DFT results

* Nb2O5 (C2/m): GLLB-SC (remark: doubtful: a label or description may not fit the structure that was computed) hole effective mass (harmonic mean over directions) 1.525 m_e
* CaRh3O4 (Pm-3n), F substituting for O, 1 in 16: SevenNet-0 (machine-learned potential) substitution energy -0.29 eV
* wurtz-stannite Cu2HgSiS4, Sb atom occupying a Hg lattice site, 1 of 4 replaced: HSE06 calculated HOMO-LUMO energy gap ΔEHL 0.782 eV, net spin magnetisation per cell 1 μB, largest atomic spin magnetic moment 0.490 μB
* KCuO2, film with its surfaces parallel to the (100) planes, ~9 Å thick, outermost K replaced by Cs: r2SCAN EA 2.41 eV
* TiSSe (Cmc21): optB86b-vdW density of states within about 0.4 eV of the Fermi energy 0.353 states/eV per atom
* RbLi2SbBr6 (R-3): LDA electron effective mass 0.68 m_e
* ordered PbSe0.375Te0.5S0.125 (Pm): r2SCAN strong-absorption onset (α = 10 μm⁻¹) 1.565 eV, optical reflectivity at a wavelength of 589 nm 56.38 %, real refractive index (589 nm) 6.104, absorption index k at 589 nm 2.347, real refractive index (193 nm) 1.075, absorption index k at 193 nm 1.386
* IrCo4Ag3 (P3m1): PBEsol bulk modulus 188 GPa
* TiCo2Sn (P4/mmm): v2-sregTM density of states within about 0.2 eV of the Fermi energy 0.249 states/eV per atom, mean carrier speed at the Fermi energy 4.242 10⁵ m/s, spin polarisation near the Fermi level 58.59 %, largest atomic spin magnetic moment 1.091 μB [expt.: TiCo2Sn (Fm-3m): ordered moment 1.03 μB (for Co, Moment per Co)]
* L12-ordered CrPt3, Bi atom occupying a Pt lattice site, 1 of 24 replaced: HISS density of states within about 0.4 eV of the Fermi energy 0.384 states/eV per atom, spin polarisation near the Fermi level 3.82 %, largest atomic spin magnetic moment 3.484 μB
* KCuH2 (C2/m): r2SCAN volume per atom 15.7 Å^3/atom
* ordered LaTe0.75S0.25 (R-3m): PBEsol density of states within about 0.2 eV of the Fermi energy 0.621 states/eV per atom, GH 28.81 GPa, aggregate Young's modulus Y (VRH) 75.56 GPa, C11 103.2 GPa, C12 36.92 GPa, C13 58.48 GPa
* Cs2ZrSe3 (Cmcm), neutral Zr vacancy defect, 24-atom supercell, elemental reference states: r2SCAN+D3(BJ)-ATM defect formation enthalpy ΔHf 7.52 eV
* ordered Ba0.5Sr0.25Ca0.25 (P4/mmm), Y atom occupying a Sr lattice site, 1 of 8 replaced: BLYP substitution energy 0.49 eV
* RbK2P (Fm-3m), S atom occupying a P lattice site, 1 of 8 replaced: DD-r2SCANH (remark: doubtful) net spin magnetisation per cell 1 μB
* Ba3Sr2In4 (P-3m1): MACE-MPA-0 (machine-learned potential) formation energy per atom -0.36 eV atom⁻¹
* ordered Hf0.4Zr0.6Se1.4Te0.6 (Cm), freestanding sheet, 1-layer: r2SCAN EA 4.98 eV
* MoPd5(010) slab (Cmmm), film 5.8 angstroms in thickness: PBEsol density of states within about 0.2 eV of the Fermi energy 1.105 states/eV per atom
* La8GeSe7 (I4/mmm): PBEsol density of states within about 0.4 eV of the Fermi energy 0.539 states/eV per atom
* SrPtGa2Si (Fmm2): r2SCAN density of states within about 0.4 eV of the Fermi energy 0.383 states/eV per atom
* Fe4CoPt2Ni (P4mm): PBEsol (remark: without LO-TO splitting) highest Γ-point phonon frequency 277 1/cm
* MgIrRhAl(110) slab (F-43m), film 8.5 angstroms in thickness: r2SCAN+SOC work function Φ 4.51 eV
* Mo2Rh2Pt5(100) slab (C2/m), film 8.2 angstroms in thickness: PET-OMat-S (machine-learned potential) E_surf 2.05 J/m2
* GdSbO4 (P2/c): PBEsol θD from elastic constants 438.8 K